DFT results

KYPt4 (R-3m) was studied in DFT-PBEsol, where its bulk elastic modulus equals 135 GPa.
Within r2SCAN+rVV10, the TaAlO4 (010) surface (No. 12) is found to have a γ_surf of 1.32 J/m².
Within DFT-r2SCAN, In2Cu9Sr (No. 127) is found to have a net magnetization of 0.00 μB per atom.
rutile GeO2 was studied in DFT-r2SCAN (remark: without LO-TO splitting), where its ω_max(Γ) equals 849 cm⁻¹. In the lab, it shows a highest zone-centre phonon of 870 cm⁻¹ (rutile, B2g Raman).
the Ga4Ca (021) surface (No. 12) was studied in DFT-r2SCAN, where its electron work function equals 3.93 eV.
Within DFT-r2SCAN, YLaO2 (No. 99) is found to have a bulk elastic modulus of 52 GPa.
the Li2TiSnO10As2 (001) surface (No. 11) (against: Si) was studied in band alignment (HSE06, as a correction to r2SCAN+rVV10) (remark: from the mean of two faces 0.6 eV apart; about 1.2 eV less on a face of like energy), where its electron barrier height Φe from Si at the most stable surface calculated with HSE06 equals 1.24 eV and its minimum band offset relative to silicon (HSE06) equals 1.24 eV.
Within G₀W₀@r2SCAN, Al3GaN4 (No. 8) is found to have a theoretical Eg (G0W0) of 5.54 eV. Experiment gives Al0.75Ga0.25N (alloy, wurtzite, P63mc) a band gap of 5.25 eV (film, 300 K, deep-UV photoluminescence).